Computed values

In experiments on SrCuSb (P63/mmc), the shear modulus is 35 GPa (polycrystal, 99% dense, 295 K, sing-around ultrasonics) and the Young's modulus is 85 GPa (polycrystal, 99% dense, 295 K, sing-around ultrasonics). We ran PBEsol on hexagonal SrCuSb (P-6m2) and found that its density of states within about 0.2 eV of the Fermi energy is 0.281 states/eV per atom, its mean magnitude of the group velocity on the Fermi surface is 3.837 10⁵ m/s, its G_H is 33.61 GPa, its aggregate Young's modulus Y (VRH) is 83.75 GPa, its elastic modulus C11 is 124.9 GPa and its elastic modulus C12 is 48.29 GPa.

When tetragonal LaAgIn3 (I4mm) is calculated with PBEsol, the density of states within about 0.2 eV of the Fermi energy is 0.278 states/eV per atom, the G_H is 29.51 GPa, the aggregate Young's modulus Y (VRH) is 77.36 GPa, the elastic modulus C11 is 93.17 GPa, the elastic modulus C12 is 50.09 GPa and the elastic modulus C13 is 55.18 GPa.

When tetragonal molybdenum dioxide (MoO2) (P4_2/mnm) (lattice parameters set to VO2 values) is calculated with mBEEF, the density of states within about 0.2 eV of the Fermi energy is 0.524 states/eV per atom.

We ran WC on orthorhombic W2PtPd3 (Pmm2) and found that its density of states within about 0.2 eV of the Fermi energy is 0.563 states/eV per atom.

We ran LDA on tetragonal Ta4Cr (I4/m) and found that its density of states within about 0.2 eV of the Fermi energy is 1.137 states/eV per atom.

We ran rSCAN on WRu2 (P63/mmc) and found that its density of states within about 0.2 eV of the Fermi energy is 0.896 states/eV per atom.

We ran HSE06 on orthorhombic Mg4Sc4ZnAg (Cmmm) and found that its density of states within about 0.2 eV of the Fermi energy is 0.543 states/eV per atom, its G_H is 33.71 GPa, its aggregate Young's modulus Y (VRH) is 84.12 GPa, its Poisson's ratio (Voigt–Reuss–Hill average) is 0.248, its polycrystalline longitudinal sound velocity is 5.421 km/s and its shear sound speed (polycrystalline) is 3.139 km/s.

When trigonal AuGeBi (P3m1) is calculated with AM05, the density of states within about 0.2 eV of the Fermi energy is 0.460 states/eV per atom and the mean magnitude of the group velocity on the Fermi surface is 10.62 10⁵ m/s.

When tetragonal CaIrMnSi2 (I-4m2) is calculated with PBEsol, the density of states within about 0.2 eV of the Fermi energy is 0.483 states/eV per atom, the spin polarization around the Fermi energy is -34.46 % and the maximum local spin moment is 2.382 μ_B.

We ran HSE06 on CsCl-type NiMn (uniaxial strain ε = -1.6% along [110]) and found that its density of states within about 0.2 eV of the Fermi energy is 0.132 states/eV per atom, its spin polarization around the Fermi energy is 100 %, its maximum local spin moment is 4.064 μ_B, its strain energy is 1.652 meV per atom and its uniaxial normal stress (compression negative) is -3.163 GPa.

We ran LDA on rhombohedral In3Ga2P3Bi2 (R3m) (lattice parameters set to In3Ga2P3Sb2 values) and found that its density of states within about 0.2 eV of the Fermi energy is 0.137 states/eV per atom.

When SrAu2Zn (R-3m) is calculated with HSE03+SOC, the density of states within about 0.2 eV of the Fermi energy is 0.362 states/eV per atom and the mean magnitude of the group velocity on the Fermi surface is 8.454 10⁵ m/s.

When orthorhombic NiGe (Pnma) (-1.5% uniaxial strain along [010]) is calculated with r2SCAN, the density of states within about 0.2 eV of the Fermi energy is 0.307 states/eV per atom and the uniaxial normal stress (compression negative) is -1.101 GPa.

We ran r2SCAN+rVV10 on tetragonal PdPtNi2GeSi (P4mm) (uniaxial strain ε = -1.6% along [110]) and found that its density of states within about 0.2 eV of the Fermi energy is 0.168 states/eV per atom, its strain energy is 2.654 meV per atom and its uniaxial normal stress (compression negative) is -4.194 GPa.

When rhombohedral BaAu2Ni (R-3m) is calculated with LDA, the density of states within about 0.2 eV of the Fermi energy is 0.670 states/eV per atom and the mean magnitude of the group velocity on the Fermi surface is 4.084 10⁵ m/s.

We ran PBEsol on tetragonal YTaAl (P4/nmm) and found that its density of states within about 0.2 eV of the Fermi energy is 0.859 states/eV per atom, its elastic modulus C11 is 102.2 GPa, its elastic modulus C12 is 104.9 GPa, its elastic modulus C13 is 57.53 GPa, its elastic modulus C33 is 141.7 GPa and its elastic modulus C44 is 42.72 GPa.

When rhombohedral BiSbAs2 (R3m) (uniaxial strain ε = +0.5% along [1-100]) is calculated with optPBE-vdW, the density of states within about 0.2 eV of the Fermi energy is 0.163 states/eV per atom, the mean magnitude of the group velocity on the Fermi surface is 4.701 10⁵ m/s, the strain energy is 0.129 meV per atom and the uniaxial normal stress (compression negative) is 0.288 GPa.

We ran r2SCAN on NbAl (P63/mmc) and found that its density of states within about 0.2 eV of the Fermi energy is 0.579 states/eV per atom, its mean magnitude of the group velocity on the Fermi surface is 5.346 10⁵ m/s, its G_H is 69.92 GPa, its aggregate Young's modulus Y (VRH) is 181.3 GPa, its elastic modulus C11 is 221.9 GPa and its elastic modulus C12 is 140.0 GPa.

We ran PBEsol+SOC on trigonal TiMnTe4 (P-3m1) (external pressure of 1.5 GPa) and found that its density of states within about 0.2 eV of the Fermi energy is 0.635 states/eV per atom, its maximum local spin moment is 2.937 μ_B and its largest single-atom μ_orb (magnitude) is 0.077 μ_B.

We ran PBEsol on tetragonal W2Al (I4/mmm) and found that its density of states within about 0.2 eV of the Fermi energy is 0.719 states/eV per atom, its mean magnitude of the group velocity on the Fermi surface is 3.814 10⁵ m/s, its G_H is 103.8 GPa, its aggregate Young's modulus Y (VRH) is 270.0 GPa, its elastic modulus C11 is 349.9 GPa and its elastic modulus C12 is 182.2 GPa.

When NbNiCu2 (Pmmn) is calculated with PBEsol, the density of states within about 0.2 eV of the Fermi energy is 0.617 states/eV per atom, the G_H is 70.28 GPa, the aggregate Young's modulus Y (VRH) is 188.5 GPa, the Poisson's ratio (Voigt–Reuss–Hill average) is 0.341, the polycrystalline longitudinal sound velocity is 5.631 km/s and the shear sound speed (polycrystalline) is 2.768 km/s.

We ran PBEsol on tetragonal LaGd2In3 (P4/mmm) and found that its density of states within about 0.2 eV of the Fermi energy is 0.766 states/eV per atom, its spin polarization around the Fermi energy is 2.62 %, its G_H is 28.82 GPa, its aggregate Young's modulus Y (VRH) is 73.75 GPa, its elastic modulus C11 is 66.65 GPa and its elastic modulus C12 is 41.95 GPa.

We ran rMS-RPBEl on rhombohedral Sr2Pd3Ge (R-3m) and found that its density of states within about 0.2 eV of the Fermi energy is 0.455 states/eV per atom.

We ran HSE06 on L12 Al3Y and found that its density of states within about 0.2 eV of the Fermi energy is 0.262 states/eV per atom and its mean magnitude of the group velocity on the Fermi surface is 9.225 10⁵ m/s.